First-principles data

r²SCAN gives SnC7 [P-43m, cubic] a shear modulus (Hill average) of 202.5 GPa, a Young's modulus (Hill average) of 488.5 GPa, an elastic constant C11 of 526.5 GPa, an elastic constant C12 of 152.4 GPa and an elastic constant C44 of 213.5 GPa.
GGA-PBEsol gives CaZn3O4 [Amm2, orthorhombic] a shear modulus (Hill average) of 24.54 GPa, a Young's modulus (Hill average) of 68.53 GPa, a Poisson's ratio (Hill average) of 0.396, a longitudinal speed of sound in a polycrystal of 5.583 km/s and a transverse speed of sound in a polycrystal of 2.315 km/s.
PET-OMat-S (machine-learned potential) gives ZrWN2 [P-3m1, trigonal] a shear modulus (Hill average) of 194.3 GPa, a Young's modulus (Hill average) of 476.3 GPa, an elastic constant C11 of 478.4 GPa, an elastic constant C12 of 156.7 GPa, an elastic constant C13 of 176.5 GPa and an elastic constant C33 of 661.0 GPa.
PET-OMAD-S (machine-learned potential) gives IrCu [P-1, triclinic] a shear modulus (Hill average) of 51.59 GPa, a Young's modulus (Hill average) of 143.4 GPa, a Poisson's ratio (Hill average) of 0.390, a longitudinal speed of sound in a polycrystal of 4.263 km/s, a transverse speed of sound in a polycrystal of 1.812 km/s and an elastic Debye temperature of 256.0 K.
Experimentally, Sn3N4 (γ, spinel, Fd-3m) has a shear modulus of 64 GPa (nanoindentation). GGA-PBEsol gives Sn3N4 [I-43d] a shear modulus (Hill average) of 40.08 GPa, a Young's modulus (Hill average) of 102.4 GPa, an elastic constant C11 of 97.84 GPa, an elastic constant C12 of 65.88 GPa and an elastic constant C44 of 72.85 GPa.
PET-OMAD-S (machine-learned potential) predicts that ordered Sc0.5Ga0.125Al0.375N [Pm, monoclinic] has a shear modulus (Hill average) of 151.0 GPa, a Young's modulus (Hill average) of 366.8 GPa, a Poisson's ratio (Hill average) of 0.214, a longitudinal speed of sound in a polycrystal of 9.492 km/s, a transverse speed of sound in a polycrystal of 5.723 km/s and an elastic Debye temperature of 875.6 K.
PET-OMat-S (machine-learned potential) gives NiCuAl2 [P-6m2, hexagonal] a shear modulus (Hill average) of 67.84 GPa, a Young's modulus (Hill average) of 171.9 GPa, an elastic constant C11 of 180.1 GPa, an elastic constant C12 of 84.65 GPa, an elastic constant C13 of 78.76 GPa and an elastic constant C33 of 278.0 GPa.
GGA-PBE gives ordered Sn0.375Si0.625 [Pm, monoclinic] a shear modulus (Hill average) of 39.77 GPa, a Young's modulus (Hill average) of 98.00 GPa, a Poisson's ratio (Hill average) of 0.232, a Vickers hardness (empirical estimate) of 6.006 GPa, a longitudinal speed of sound in a polycrystal of 5.346 km/s and a transverse speed of sound in a polycrystal of 3.158 km/s.
PET-OMAD-S (machine-learned potential) gives NbWO5 [Pmc21] a shear modulus (Hill average) of 24.59 GPa, a Young's modulus (Hill average) of 56.07 GPa, a Poisson's ratio (Hill average) of 0.140, a longitudinal speed of sound in a polycrystal of 3.383 km/s, a transverse speed of sound in a polycrystal of 2.188 km/s and an elastic Debye temperature of 280.9 K.
PET-OMat-S (machine-learned potential) gives PtNiGeSi [Pmc21, orthorhombic] a shear modulus (Hill average) of 57.36 GPa and a Young's modulus (Hill average) of 152.6 GPa.
In experiments on VC (Fm-3m), the shear modulus is 157 GPa (298 K), the Young's modulus is 422 GPa and the Poisson's ratio is 0.22 (298 K). GFN1-xTB (tight binding) predicts that rock-salt VC [Fm-3m, cubic] has a shear modulus (Hill average) of 115.4 GPa, a Young's modulus (Hill average) of 293.6 GPa, an elastic constant C11 of 410.5 GPa, an elastic constant C12 of 116.6 GPa, an elastic constant C44 of 98.13 GPa and a Poisson's ratio (Hill average) of 0.272.
SevenNet-l3i5+D3(BJ) (machine-learned potential) predicts that sodalite-type Cd4Al6O12S has a shear modulus (Hill average) of 31.87 GPa, a Young's modulus (Hill average) of 86.52 GPa, an elastic constant C11 of 135.9 GPa, an elastic constant C12 of 83.70 GPa, an elastic constant C44 of 36.43 GPa and a Poisson's ratio (Hill average) of 0.357.
PET-OMAD-S (machine-learned potential) gives ordered Ta0.5Nb0.5Sb [Imm2, orthorhombic] a shear modulus (Hill average) of 65.46 GPa, a Young's modulus (Hill average) of 169.9 GPa, a Poisson's ratio (Hill average) of 0.298, a longitudinal speed of sound in a polycrystal of 4.684 km/s, a transverse speed of sound in a polycrystal of 2.513 km/s and an elastic Debye temperature of 304.2 K.
EAM (force field) predicts that Co4Al3Fe [P4/mmm] has a shear modulus (Hill average) of 47.47 GPa, a Young's modulus (Hill average) of 126.4 GPa, an elastic constant C11 of 143.8 GPa, an elastic constant C12 of 107.9 GPa, an elastic constant C13 of 113.8 GPa and an elastic constant C33 of 173.1 GPa.
SevenNet-l3i5 (machine-learned potential) gives cubic perovskite RbPbBr3 a shear modulus (Hill average) of 7.17 GPa, a Young's modulus (Hill average) of 19.09 GPa, an elastic constant C11 of 43.39 GPa, an elastic constant C12 of 6.58 GPa, an elastic constant C44 of 3.35 GPa and a Poisson's ratio (Hill average) of 0.331.
In the lab, CuCl (F-43m) shows a shear modulus of 8.9 GPa and a Young's modulus of 24.8 GPa. CHGNet 0.3.0 (machine-learned potential) gives beta-CuCl a shear modulus (Hill average) of 12.21 GPa, a Young's modulus (Hill average) of 34.21 GPa, an elastic constant C11 of 79.61 GPa, an elastic constant C12 of 52.76 GPa, an elastic constant C13 of 42.98 GPa and an elastic constant C33 of 81.73 GPa.
PET-OMat-S (machine-learned potential) predicts that BaAgFeAs2 [F222, orthorhombic] has a shear modulus (Hill average) of 20.15 GPa, a Young's modulus (Hill average) of 52.48 GPa, a Poisson's ratio (Hill average) of 0.302, a longitudinal speed of sound in a polycrystal of 3.323 km/s, a transverse speed of sound in a polycrystal of 1.770 km/s and an elastic Debye temperature of 206.2 K.
SevenNet-0 (machine-learned potential) predicts that Fe2CoPtB2 [Cm, monoclinic] has a shear modulus (Hill average) of 46.24 GPa and a Young's modulus (Hill average) of 129.9 GPa.
PET-OMat-S (machine-learned potential) gives ordered NbWAs1.5P2.5 [Cm, monoclinic] a shear modulus (Hill average) of 94.71 GPa, a Young's modulus (Hill average) of 231.5 GPa, a Poisson's ratio (Hill average) of 0.222, a longitudinal speed of sound in a polycrystal of 5.823 km/s, a transverse speed of sound in a polycrystal of 3.480 km/s and an elastic Debye temperature of 450.3 K.
MACE-MPA-0 (machine-learned potential) gives LaYAl2O6 [P-3m1, trigonal] a shear modulus (Hill average) of 35.46 GPa, a Young's modulus (Hill average) of 98.52 GPa, an elastic constant C11 of 149.7 GPa, an elastic constant C12 of 137.7 GPa, an elastic constant C13 of 133.7 GPa and an elastic constant C33 of 268.9 GPa.
r²SCAN gives Ga3PAs2 [P3m1, trigonal] a shear modulus (Hill average) of 49.86 GPa, a Young's modulus (Hill average) of 123.6 GPa, an elastic constant C11 of 153.8 GPa, an elastic constant C12 of 46.32 GPa and an elastic constant C13 of 37.06 GPa.
GGA-PBE predicts that HfSe2 [I-42d, tetragonal] has a shear modulus (Hill average) of 5.43 GPa, a Young's modulus (Hill average) of 12.95 GPa, an elastic constant C11 of 13.50 GPa, an elastic constant C12 of -0.75 GPa and an elastic constant C13 of 6.38 GPa.
GGA-PBE gives ordered Ta0.5Nb0.5P [Imm2, orthorhombic] (remark: doubtful) a shear modulus (Hill average) of 110.0 GPa, a Young's modulus (Hill average) of 278.2 GPa, a Poisson's ratio (Hill average) of 0.265, a longitudinal speed of sound in a polycrystal of 6.266 km/s, a transverse speed of sound in a polycrystal of 3.546 km/s and an elastic Debye temperature of 466.6 K.
GFN1-xTB (tight binding) gives ordered GaP0.5As0.25Sb0.25 [R3m, rhombohedral] a shear modulus (Hill average) of 26.52 GPa, a Young's modulus (Hill average) of 69.63 GPa, an elastic constant C11 of 98.97 GPa, an elastic constant C12 of 49.84 GPa, an elastic constant C13 of 34.97 GPa and an elastic constant C33 of 121.1 GPa.
Experiment gives unstrained GaAs (F-43m) a Young's modulus of 124 GPa. Experiment gives unstrained GaAs (phase not stated) a shear modulus of 46.6 GPa (isotropic average). GFN1-xTB (tight binding) gives GaAs [P63mc, hexagonal] (lattice parameters set to InAs values) a shear modulus (Hill average) of 23.21 GPa, a Young's modulus (Hill average) of 53.53 GPa, an elastic constant C11 of 58.59 GPa, an elastic constant C12 of 11.61 GPa, an elastic constant C13 of 7.06 GPa and an elastic constant C33 of 62.84 GPa.
MACE-MPA-0+D3(BJ) (machine-learned potential) gives CdSn5O6 [Cm, monoclinic] a shear modulus (Hill average) of 16.56 GPa, a Young's modulus (Hill average) of 44.71 GPa, a Poisson's ratio (Hill average) of 0.350, a longitudinal speed of sound in a polycrystal of 3.411 km/s, a transverse speed of sound in a polycrystal of 1.639 km/s and an elastic Debye temperature of 209.3 K.
PET-MAD-S 1.6 (machine-learned potential) predicts that HfTaNb2N4 [P3m1, trigonal] has a shear modulus (Hill average) of 206.7 GPa, a Young's modulus (Hill average) of 489.1 GPa, an elastic constant C11 of 517.1 GPa, an elastic constant C12 of 120.5 GPa, an elastic constant C13 of 96.90 GPa and an elastic constant C33 of 662.5 GPa.
PET-OMat-S (machine-learned potential) gives LiAlS2 [P3m1, trigonal] a shear modulus (Hill average) of 20.94 GPa, a Young's modulus (Hill average) of 53.69 GPa, an elastic constant C11 of 86.09 GPa, an elastic constant C12 of 36.63 GPa, an elastic constant C13 of 18.02 GPa and an elastic constant C33 of 62.48 GPa.
As measured, unstrained GaP (F-43m) has a Young's modulus of 140 GPa. As measured, unstrained GaP (zincblende, F-43m) has a shear modulus of 58 GPa (isotropic polycrystal average). PET-OMAD-S (machine-learned potential) predicts that GaP [P63mc] (on the lattice of InP) has a shear modulus (Hill average) of 33.51 GPa, a Young's modulus (Hill average) of 67.76 GPa, an elastic constant C11 of 69.53 GPa, an elastic constant C12 of 2.49 GPa, an elastic constant C13 of -2.34 GPa and an elastic constant C33 of 73.14 GPa.
SevenNet-0 (machine-learned potential) predicts that TaNbN2 [P-62m] has a shear modulus (Hill average) of 151.8 GPa, a Young's modulus (Hill average) of 394.4 GPa, an elastic constant C11 of 476.3 GPa, an elastic constant C12 of 216.1 GPa, an elastic constant C13 of 214.0 GPa and an elastic constant C33 of 758.4 GPa.
MACE-MPA-0 (machine-learned potential) predicts that Ti4Ta4CN7 [Amm2, orthorhombic] has a shear modulus (Hill average) of 122.2 GPa, a Young's modulus (Hill average) of 318.6 GPa, a Poisson's ratio (Hill average) of 0.304, a longitudinal speed of sound in a polycrystal of 6.443 km/s, a transverse speed of sound in a polycrystal of 3.418 km/s and an elastic Debye temperature of 524.8 K.
In the lab, SrTiO3 (Pm-3m) shows a shear modulus of 116.78 GPa (perovskite, cubic, 298 K, Hill average of single-crystal constants, ultrasonic pulse), a Young's modulus of 267 GPa, a C11 of 311.6 GPa (cubic perovskite, single crystal, 295 K, resonant ultrasound spectroscopy), a C12 of 102.7 GPa (cubic, single crystal, 298 K) and a C44 of 123 GPa (cubic, single crystal). GGA-PBE predicts that cubic SrTiO3 [Pm-3m] has a shear modulus (Hill average) of 108.8 GPa, a Young's modulus (Hill average) of 268.8 GPa, an elastic constant C11 of 313.0 GPa, an elastic constant C12 of 97.71 GPa and an elastic constant C44 of 109.5 GPa.